Calculated properties

- trigonal Al₂PAs in P3m1, #156, +2.4% (0001) biaxial strain: PBEsol+D3(BJ) strain-induced change in total energy 13.23 meV per atom, ⟨σ∥⟩ (tension positive) 4.059 GPa
- zinc-blende GaN, -0.75% (001) biaxial strain: PBE atomic volume 11.7 Å³ per atom; vs observed: unstrained GaN (P63mc): volume 11.52 Å³/atom (diffraction)
- tetragonal AlInSb₂ in P4̄m2, #115, uniaxial strain ε = +2.4% along [001]: PBEsol hole effective mass mh* harmonically averaged over directions 0.075 m_0, strain-induced change in total energy 2.368 meV per atom, axial stress under uniaxial loading (tensile positive) 1.121 GPa
- trigonal Bi₂TeSe in P3m1, #156, +1.5% (0001) biaxial strain: GFN1-xTB (tight binding) strain-induced change in total energy 2.271 meV per atom, ⟨σ∥⟩ (tension positive) 0.847 GPa
- trigonal In₅BN₄P₂ in P3m1, #156, +2% (0001) biaxial strain: HSE06+D3(BJ) (remark: doubtful: the step to a band edge, which was taken from another method's bands, may not hold here) theoretical energy band gap 0.00 eV
- γ-TiH in P4₂/mmc, #131, pressurized to 7.5 GPa: PBE atomic volume 9.5 Å³ per atom
- beta-Si₃N₄, uniaxial strain ε = +1% along [11̄00]: PBE atomic volume 10.7 Å³ per atom; vs observed: unstrained Si3N4 (P63/m): volume 10.39 Å³/atom (200 K, diffraction)
- vacancy-ordered double perovskite TiK₂Cl₆ in Fm3̄m, #225, uniaxial strain ε = +1.6% along [110]: PBEsol strain-induced change in total energy 0.256 meV per atom, axial stress under uniaxial loading (tensile positive) 0.296 GPa
- stannite-type SnZnCu₂S₄, +2.25% (110) biaxial strain: PBEsol strain-induced change in total energy 8.081 meV per atom, ⟨σ∥⟩ (tension positive) 3.026 GPa
- cubic SnCs₂I₆ in Fm3̄m, #225, -3% (001) biaxial strain: PBEsol D_calc 5.075 g/cm3, mean nearest-neighbour distance 3.109 Å, distance from cesium to the closest atom in its first coordination shell 3.964 Å, maximum distance from Cs to its first-shell neighbors 4.094 Å, lattice strain Δd/d0 of the (001) planes 3.289 %
- trigonal W₂SSe₃ in P3̄m1, #164, pressurized to 1.5 GPa: HSE06@PBE theoretical energy band gap 0.98 eV
- tetragonal TaLuO₄ in P4̄m2, #115: PBE0@PBE theoretical energy band gap 5.23 eV
- CsCl-type AlFe: PBE a-axis length 2.881 Å, D_calc 5.749 g/cm3, mean nearest-neighbour distance 2.495 Å; vs observed: a = 2.913 Å (body-centred cubic), density 5.56 g/cm³
- Mo2Ni3Ag3 in Pm, +3% shear strain between [010] and [100]: PBE theoretical energy band gap 0.00 eV
- trigonal Ni₃Y₂LuSb₃ in P3m1, #156, uniaxial [112̄0] strain of +2%, laterally clamped: PET-MAD-S 1.6+D3(BJ) (machine-learned potential) strain-induced change in total energy 4.244 meV per atom, axial stress under uniaxial loading (tensile positive) 3.291 GPa
- hexagonal Mo₂W₅N₇ in P6̄m2, #187, uniaxial strain ε = -1% along [0001]: PBEsol atomic volume 10.0 Å³ per atom
- orthorhombic BiLi₂SbS₄ in Pmma, #51, pressurized to 1.5 GPa: r2SCAN a-axis length 5.512 Å, length of lattice vector b 5.322 Å, cell length c 11.05 Å, D_calc 4.845 g/cm3, mean nearest-neighbour distance 2.661 Å, ΔV/V0 -2.229 %
- orthorhombic AlB₃P₄ in Imm2, #44: HSE06@PBE theoretical min. direct gap 1.430 eV
- hcp Y in P6₃/mmc, #194: PET-OMat-S (machine-learned potential) atomic volume 32.9 Å³ per atom; vs observed: volume 33.18 Å³/atom (diffraction)
- Si2CGe in Pm, +1.6% uniaxial strain along [001]: PBEsol a-axis length 5.760 Å, length of lattice vector b 3.438 Å, cell length c 6.232 Å, D_calc 3.789 g/cm3, mean nearest-neighbour distance 2.056 Å, distance from silicon to the closest atom in its first coordination shell 1.920 Å
- Pt3LiPd in P21/m: PBE (remark: doubtful: it includes the strain energy of another functional's geometry) relative energy vs. P2/m ordering 19.04 meV per atom
- tetragonal Sn₂Ba₃ in P4₃2₁2, #96: r2SCAN a-axis length 6.666 Å, cell length c 18.07 Å, D_calc 5.373 g/cm3, mean nearest-neighbour distance 3.336 Å, distance from barium to the closest atom in its first coordination shell 3.535 Å, maximum distance from Ba to its first-shell neighbors 4.656 Å
- Ca3Os2MnO9 in Cmcm: PBE+U maximum spin magnetic moment on a single atom 4.410 Bohr magnetons
- cubic NiCoMoTi in F4̄3m, #216: PBE atomic volume 13.0 Å³ per atom
- orthorhombic Ge₃Si₃N₈ in Imm2, #44, uniaxial strain ε = +0.75% along [100]: PBE conduction-band effective mass 0.38 m_0
- vacancy-ordered double perovskite PdCs₂Br₆: PET-MAD-S 1.6+D3(BJ) (machine-learned potential) atomic volume 33.0 Å³ per atom
- SrCaTi2O6 in Cmcm, +1% biaxial strain in the (001) plane: PBE0 theoretical min. direct gap 4.194 eV
- trigonal GaInN₂ in P3m1, #156, -1.5% (112̄0) biaxial strain: PBE (remark: doubtful: the gap is so narrow that the bands may be inverted) hole effective mass mh* harmonically averaged over directions 0.124 m_0
- tetragonal YLaMgO₄ in I4mm, #107, pressurized to 6 GPa: B3LYP theoretical energy band gap 4.59 eV
- trigonal W₄SSe₇ in P3m1, #156, uniaxial [112̄0] strain of -3%, laterally clamped: PBE+D3(BJ) hole effective mass mh* harmonically averaged over directions 1.068 m_0, strain-induced change in total energy 12.62 meV per atom, axial stress under uniaxial loading (tensile positive) -7.099 GPa
- rhombohedral GeSe: MACE-MPA-0 (machine-learned potential) bulk modulus 30 GPa; vs observed: GeSe (Pnma): bulk modulus 37.9 GPa
- monoclinic SnTaSe₄ in P2/m, #10, uniaxial strain ε = +4.5% along [001]: r2SCAN N(EF) 0.472 states/eV per atom